Simulation summary

At the HSE06 level, Mg<sub>2</sub>Pd<sub>2</sub>Ga [Immm, no. 71] shows a calculated band gap of 0.00 eV.

At the HSE06+BSE level, Ca<sub>4</sub>ZnO<sub>5</sub> [I4, no. 79] (ε<sub>biax</sub> = +1% in the (001) plane) shows a refractive index at 589 nm with excitons of 2.060.

According to PBEsol+SOC, wolframite-type NiWO<sub>4</sub> ([010] axis strained uniaxially by +4.5%) has a calculated band gap of 0.61 eV. In experiments on unstrained NiWO4 (wolframite, P2/c), the band gap is 2.97 eV.

According to r2SCAN, InYO<sub>2</sub> [Pmmm, no. 47] has a volume of 14.5 Å³/atom.

At the PBEsol level, beta-Ga2Se3 [Cc] (-1% uniaxial strain along [001]) shows a volume of 24.3 Å³/atom. In the lab, unstrained Ga2Se3 (Cc) shows a volume of 24.56 Å³/atom (diffraction).

According to rVV10, C<sub>4</sub>H<sub>10</sub>Cl<sub>2</sub>N<sub>10</sub>Zn [C2/c, no. 15] (remark: doubtful) has a hole mass (harmonic mean over directions) of 6.673 m_e.

According to MACE-MPA-0 (machine-learned potential), MnNi5Cu2 [I4/mmm] (at 4 GPa) has a volume of 11.2 Å³/atom.

At the HISS+SOC level, ScHfIn4 [F-43m] shows a calculated band gap of 0.00 eV.

According to rVV10, Zr<sub>2</sub>SSe<sub>3</sub> [Pmm2, no. 25] has a density of states within about 0.4 eV of the Fermi level of 0.419 states/eV per atom.

According to BEEF-vdW, Zn<sub>2</sub>Co [C2/m, no. 12] has a density of states within about 0.4 eV of the Fermi level of 0.888 states/eV per atom.

At the PET-OMat-S (machine-learned potential) level, Pb<sub>2</sub>CdBeTe<sub>4</sub> [P3m1, no. 156] (remark: without LO-TO splitting) shows a highest zone-center phonon of 390 cm-1.

According to r2SCAN, TaAlSi [P3<sub>1</sub>12, no. 151] has a density of 8.477 g/cm³, a mean distance to the nearest neighbour of 2.645 Å, a lattice constant a of 4.875 Å, a lattice constant c of 6.740 Å and a mean distance from the Al site to its 10 nearest neighbours of 2.754 Å.